First-principles data

EAM (force field) run on Co (cobalt metal) (space group Fm-3m) finished: compression modulus = 175 GPa; vs experiment: bulk modulus 187 GPa (fcc)
DFT (r2SCAN) run on Hg3SeTe2 (space group Imm2) finished: cell volume per atom = 34 Å³/atom
DFT (PBE) run on Ge (germanium) (space group P63/mmc) (remark: doubtful) finished: mean carrier speed at the Fermi energy = 12.00 10⁵ m/s
PET-OMat-S (machine-learned potential) run on Hf3Mo2N5 (space group R-3m) finished: ΔHf = -1.2 eV/atom
LDA (VWN) run on La2FeAl3 intermetallic (space group R-3m) finished: net magnetic moment μ = 0.3 Bohr magnetons per atom
MACE-MPA-0 (machine-learned potential) run on barium strontium tin oxide BaSr2Sn3O9 (space group P-3m1) finished: elastic stiffness c44 = 83.46 GPa, isotropic Poisson ratio (VRH) = 0.256, longitudinal sound velocity vl (polycrystalline) = 6.175 km s⁻¹, polycrystalline transverse sound velocity = 3.536 km s⁻¹, θD^el = 483.6 K
PBE+U run on Eu2SmCo3In intermetallic (space group Cmcm) finished: a = 4.304 angstrom, b lattice parameter = 11.08 angstrom, cell length c = 13.44 angstrom
DFT (PBE) run on sodium nickel arsenide Na2NiAs2 (space group Cmcm) finished: D_calc = 3.947 g/cc, mean nearest-neighbour distance = 2.652 angstrom, a = 5.989 angstrom, b lattice parameter = 13.43 angstrom, cell length c = 5.326 angstrom, average distance from the Na site to the atoms in its nearest-neighbour shell = 3.359 angstrom
GW (G0W0 from PBEsol) run on indium aluminum arsenide InAl2As3 (space group Imm2) finished: calculated min. direct gap = 1.611 eV
DFT (PBEsol) run on cubic perovskite RbMgF3 (space group Pm-3m) finished: cell volume per atom = 13 Å³/atom
DFT (PBEsol) run on Cr3Ta2CN4 (space group Amm2) finished: D_calc = 10.71 g/cc, mean nearest-neighbour distance = 2.075 angstrom, a = 2.710 angstrom, b lattice parameter = 2.793 angstrom, cell length c = 24.00 angstrom, mean distance d_avg of the 6 nearest atoms from the Cr site = 2.069 angstrom
DFT (PBEsol) run on ordered AlAs0.75Sb0.25 (space group Pmm2), biaxially strained by -2.4% in the (100) plane, cell otherwise fixed finished: strain energy = 14.88 meV atom⁻¹, average in-plane stress (tensile positive) = -4.251 GPa
DFT (r2SCAN) run on ZrSiC2 (space group P3m1) finished: ΔHf = -0.1 eV/atom
r²SCAN+rVV10 run on NbMoCo6 intermetallic (space group P-6m2) (remark: doubtful) finished: net magnetic moment μ = 0.4 Bohr magnetons per atom
DFT (PBEsol) run on fluorite-type CoSi2 (space group Fm-3m), -2.25% biaxial strain in the (110) plane, other dimensions held (remark: without LO-TO splitting) finished: ω_max(Γ) = 383 cm^-1
SevenNet-l3i5 (machine-learned potential) run on C15 NbCr2 (space group Fd-3m), +3% biaxial strain in the (001) plane finished: cell volume per atom = 14 Å³/atom; vs experiment: unstrained NbCr2 (Fd-3m): volume 14.13 Å³/atom (diffraction)